Simulation summary

WFeNi6 [P4/mmm] was studied in DFT-PBEsol, where its E_form equals -0.04 eV atom⁻¹.

Within AM05, CsBrF2 [R-3m, No. 166] is found to have an E_form of -1.80 eV atom⁻¹.

CoTl2 [Fddd] was studied in BEEF-vdW (remark: doubtful: it includes the strain energy of another functional's geometry), where its E_form equals 0.41 eV atom⁻¹.

Within DFT-r2SCAN, MnWB [P4/mbm, No. 127] (remark: doubtful) is found to have an E_form of -0.23 eV atom⁻¹.

Within DFT-PBEsol, Co4Ni3Pd [P2/m, No. 10] is found to have a volume of 11.0 Å³ per atom.

HfGa2F8 [C2/m] was studied in DFT (LDA), where its volume equals 13.2 Å³ per atom.

Within DFT-PBEsol, YPtSiGe [Cmcm, No. 63] is found to have a volume of 18.5 Å³ per atom.

Within WC, Ti6CrSb2 [Amm2] is found to have a density of states within about 0.2 eV of the Fermi energy of 1.104 states/eV per atom.

Within DFT-PBEsol, Zn2Hg2SSe3 [R3m, No. 160] is found to have a Hill shear modulus of 19.63 GPa, a Hill Young's modulus E_H of 53.03 GPa, a C11 of 87.84 GPa, a C12 of 43.57 GPa, a C13 of 41.31 GPa and a C33 of 105.6 GPa.

Within DFT-r2SCAN, Nb2TiN3 [Immm, No. 71] (+1.5% biaxial strain parallel to (100)) is found to have a volume of 10.5 Å³ per atom.

FeS [P-6m2, No. 187] was studied in DFT-PBEsol (remark: not the ground state), where its magnetization M equals 1.13 μ_B/atom.

Within DFT-r2SCAN, Lu2Mo2C3 [C2/m, No. 12] (-1.5% biaxial strain parallel to (001)) is found to have a longest Lu–X distance (X = first-shell neighbor) of 2.487 Å and a (001) out-of-plane strain of 1.098 %.

Within PET-OMat-S (machine-learned potential), body-centered cubic Nb is found to have a volume of 18.3 Å³ per atom. In the lab, Nb (Im-3m) shows a volume of 18.56 Å³/atom (diffraction).

Within PET-OMAD-S (machine-learned potential), AlInS2 [R3m, No. 160] is found to have a C44 of 24.61 GPa, a Poisson's ratio from the Hill-averaged bulk and shear moduli of 0.275, a polycrystalline longitudinal sound velocity of 4.884 km/s, a polycrystalline shear wave velocity of 2.722 km/s and a Debye temperature Θ_D from the average sound velocity of 334.8 K.

Within DFT (LDA), zincblende SiGe (uniaxial strain ∥ [001]: +1%) is found to have a hole effective mass (harmonic mean over directions) of 0.153 mₑ, an elastic strain energy of 0.719 meV/atom and a uniaxial stress σ (positive in tension) of 1.142 GPa.

Within DFT-r2SCAN, CaMnPH [P63mc, No. 186] (same cell size and shape as CaCdPH) is found to have a magnetization M of 1.25 μ_B/atom.

Ag3ClI2 [Imm2, No. 44] was studied in DFT-PBEsol, where its E_form equals -0.36 eV atom⁻¹.

Within DFT (LDA), PdNi3Au3In5 [P3m1, No. 156] is found to have an E_form of -0.12 eV atom⁻¹.

Within SevenNet-l3i5 (machine-learned potential), Sr3Y2Cu2O5Se2 [I4/mmm] (remark: without LO-TO splitting) is found to have a highest phonon wavenumber at q = 0 (without LO–TO splitting) of 645 cm⁻¹.

Ba2Cu6In [P-3m1, No. 164] was studied in DFT-HSE06 (remark: without LO-TO splitting), where its highest phonon wavenumber at q = 0 (without LO–TO splitting) equals 140 cm⁻¹.

Within r2SCANh, PSeSN3Cl2 [P-1, No. 2] (same cell size and shape as VSeSN3Cl2) is found to have a calculated direct gap E_g,dir of 1.021 eV.

ZrMn6AlIn3Sn2 [P-6m2] (no spin) was studied in MS-PBEl (remark: doubtful: it includes the strain energy of another functional's geometry), where its energy difference ΔE with respect to the ferromagnetically initialised state equals 531.8 meV per Mn atom.

Within DFT-PBEsol, Th4N2Bi2SO [C222, No. 21] (+0.5% biaxial strain parallel to (100)) is found to have an elastic strain energy of 0.525 meV/atom and an avg. in-plane stress (+ = tension) of 0.830 GPa.

Within B3LYP, In4AlGa5As8Bi2 [C2, No. 5] (applied [010]–[100] shear of +2.25%) (remark: doubtful: the k-mesh, or the interpolation on it, may be too coarse) is found to have a calculated direct gap E_g,dir of 0.305 eV.